formula & symmetry & system & theory & volume [Å³/atom] & expt. \\
\hline
cubic LaRu & No. 221 & no spin & DFT-PBE & 22.6 & - \\
monoclinic MgSb$_{2}$Te$_{4}$ & No. 12 & - & r2SCAN+rVV10 & 32.6 & - \\
Heusler Ru$_{2}$TiSi & - & - & DFT-r2SCAN & 13.2 & - \\
rock-salt ZrO & Fm-3m & - & r2SCAN+rVV10 & 11.9 & volume = 12.33 Å³/atom (diffraction) \\